Formula & Symmetry & System & Method & Remark & Result & measured \\
\hline
Ge2O3 & - & ultrathin sheet & HSEsol & - & electron affinity 1.71 eV & - \\
L21 ErCu2In & - & - & DFT-PBEsol & - & lattice constant a 6.524 Å; density 9.786 g/cm³; mean distance to the nearest neighbour 2.825 Å; shortest distance between two atoms 2.825 Å & a = 6.581 Å (MnCu2Al type) \\
Pt3Ag3Te8 & R-3m & Ag_Te× defect (next to 1 Ag and 3 Pt), 28-site supercell & DFT (r2SCAN) & - & mean outward shift of the defect site's first shell of neighbours 0.124 Å; largest shift of a host atom 0.303 Å & - \\
InAs & P42/mnm & (001) face, d_slab = 4.3 Å & WC & - & electron affinity 3.72 eV & InAs (F-43m): electron affinity = 4.9 eV \\
TaWSi4 & P4/mmm & (110) face, d_slab = 6.8 Å & MS0 & doubtful: it includes the strain energy of another functional's geometry & surface energy 2.45 J/m² & - \\
perovskite CsCaH3 & - & Li_i× defect, 40-atom cell, chemical potentials of the pure elements & PET-OMat-S+D3(BJ) (machine-learned potential) & - & formation energy 0.30 eV & - \\
PrTeCl & P4/nmm & - & hybrid DFT (HSE06) & - & net magnetic moment 0.67 μB per atom & - \\
Hf2WIrO8 & Cmmm & V_O× defect (next to 2 Hf and 1 Ir), 24-site supercell & DFT (r2SCAN) & - & largest spin moment on one atom 0.508 μB & - \\
CaPtAl3 & Fmm2 & - & PET-OMAD-S (machine-learned potential) & - & volume 19.3 Å³ per atom & - \\
ScZn2 & P-62m & neutral Sc vacancy, 27-atom cell & r2SCAN+D3(BJ) & - & density of states within about 0.4 eV of the Fermi level 0.564 states/eV per atom & - \\
GaAl2P3 & Cmc21 & (010) face, d_slab = 10.0 Å & rMGGAC & doubtful: the run may have ended in a false, metastable or unconverged electronic or spin state & ionization potential 6.06 eV & - \\
Hf3Zr3NbN8 & R-3m & Hf_i× defect, 30-site supercell & DFT (r2SCAN) & - & density of states within about 0.4 eV of the Fermi level 0.279 states/eV per atom & - \\
Hf5Co2Au & I4/mcm & Cu substituting for Au, 1 in 4 & DFT-PBEsol & - & substitution energy 1.09 eV & - \\
Ba2Mg2PbGe & Imma & - & DFT-PBEsol & - & bulk modulus 33 GPa & - \\
tetragonal AgTaO3 & - & (101) face, d_slab = 8.0 Å & hybrid DFT (HSE06) & - & electron affinity 3.56 eV & - \\
ScIrCoIn & F-43m & (110) face, d_slab = 8.9 Å & DFT-PBEsol & - & surface energy 1.73 J/m² & - \\
Pd6SnTe2 & P-62m & (10-10) face, d_slab = 12.9 Å & DFT (LDA) & - & work function 4.75 eV & - \\
Ca2MgSe3 & Immm & (100) surface, 4.0 Å film & vdW-DF3-opt1 & - & electron affinity 2.86 eV & - \\
Nb4Sn3 & I4/mmm & (101) face, d_slab = 10.6 Å & hybrid DFT (HSE06) & doubtful: it includes the strain energy of another functional's geometry & surface energy 1.90 J/m² & - \\
CaAg2SnGe & Cmcm & - & DFT (r2SCAN) & - & density 6.596 g/cm³; mean distance to the nearest neighbour 2.770 Å; lattice constant a 6.385 Å; lattice constant b 11.28 Å; lattice constant c 6.250 Å; mean distance from Ge to its 5 nearest neighbours 2.629 Å & - \\
ThCdNAs & R-3m & neutral Cd-on-Th antisite, 32-atom cell, from the pure elements & DFT-PBEsol & - & formation energy 7.02 eV & - \\
Cd2Mg5ZnTe8 & Amm2 & - & PET-OMat-S (machine-learned potential) & - & volume 34.3 Å³ per atom & - \\
Rb2IrF6 & Fm-3m & V_Rb× defect, 36-atom cell, chemical potentials of the pure elements & DFT-PBEsol & - & formation energy 4.33 eV & - \\
HfTaSe & P4/nmm & - & rVV10 & without LO-TO splitting & highest zone-center phonon frequency 190 cm⁻¹ & - \\